With r2SCAN, we obtain for Fe5Al8 (I4/mmm) a net magnetic moment of 0.7 μB/atom.

With r2SCAN, we obtain for Hf₃NbOs₄ (I4/mmm, tetragonal) a formation energy of -0.6 eV/atom.

With r2SCAN+U, we obtain for BaIrMnO₆ (P312, trigonal) a largest atomic moment of 2.58 μB and a magnetisation of 0.00 T.

Calculations on BaB4O7 (Pnma) with r2SCAN yield a calculated least direct gap of 7.34 eV.

Calculations on Cs₂F₅HV₂ (Cmcm, orthorhombic) with r2SCAN+U yield a volume of 17 Å³/atom.

With HSE06 with spin-orbit coupling, we obtain for Li₅SbSnZn (R3m, rhombohedral) an excess of the least direct gap over the band gap by HSE06 with spin-orbit coupling of 0.97 eV and a narrowing of HSE06's band gap by spin-orbit coupling of 0.18 eV.

With PBE, we obtain for N₃NbSm₂ (P3̄m1, trigonal) a formation energy of -1.3 eV/atom.

With r2SCAN+rVV10, we obtain for ilmenite-type AgO₃Sb a net magnetic moment of 0.0 μB/atom.

Calculations on Ba₂Cu₂La₂O₁₀SiZn (Aea2, orthorhombic) with r2SCAN yield a density of 6.27 g/cm³, an energy above competing phases of 106 meV/atom and a cohesive energy of 5.56 eV/atom.

Calculations on Ba2Al6S11 (P1) with r2SCAN yield a calculated band gap of 3.3 eV.

With HSE06, we obtain for Cs3Hg2Cl7 (Amm2) a formation energy of -1.4 eV/atom.

In the lab, SrGa2Te4 (I4/mcm) shows a band gap of 0.93 eV (powder, 295 K, diffuse reflectance). Calculations on SrGa2Te4 (I-4) with r2SCAN+rVV10 yield a calculated band gap of 1.9 eV.

Calculations on As₄Li₄Mn₄Ni (P4mm, tetragonal) with r2SCAN yield a net magnetic moment of 0.0 μB/atom.

With r2SCAN+U, we obtain for K₂Li₃Mn₃O₈ (C2, monoclinic) a largest atomic moment of 3.12 μB, a magnetisation of 0.10 T and a lead of parallel spins over the best other order of -14 meV per magnetic atom.

With GW (G0W0@HSE06), we obtain for K₃P (P6₃/mmc, hexagonal) (start: HSE06) a calculated band gap of 1.3 eV.

With r2SCAN+rVV10, we obtain for SbCH₃Cl₂ (Pm, monoclinic) a volume of 24 Å³/atom.